DFT results

[GGA-PBE] half-Heusler YPtSb (remark: doubtful: the gap is so narrow that the bands may be crossed or inverted): computed smallest direct gap = 0.092 eV [expt.: band gap 0.16 eV (high-temperature resistivity)]
[HSE] Zn2TiSnO6 (R3): computed smallest direct gap = 4.404 eV
[GW (G0W0 from PBE)] 4H-SiC (P63mc), under biaxial strain of +4.5% in the (0001) plane: computed smallest direct gap = 3.989 eV [expt.: unstrained SiC (cubic, F-43m): smallest direct gap 6.0 eV (300 K)]
[HSE06@PBE] rock-salt ZnO, under biaxial strain of -3% in the (110) plane: computed smallest direct gap = 3.381 eV [expt.: unstrained ZnO (wurtzite, P63mc): band gap 3.35 eV (300 K, direct)]
[HSE] B4N3As (P-6m2): computed smallest direct gap = 0.436 eV
[HSE06@PBE] ZnAl2P2I2 (C2), under biaxial strain of -2% in the (001) plane: computed smallest direct gap = 2.473 eV
[r2SCAN+SOC] layered perovskite LiLaTiO4, under biaxial strain of -2.25% in the (001) plane: computed smallest direct gap = 2.906 eV
[HSEsol] ZrO2 (Pbca): computed smallest direct gap = 5.409 eV [expt.: ZrO2 (monoclinic, P21/c): smallest direct gap 5.3 eV (electron energy loss spectroscopy)]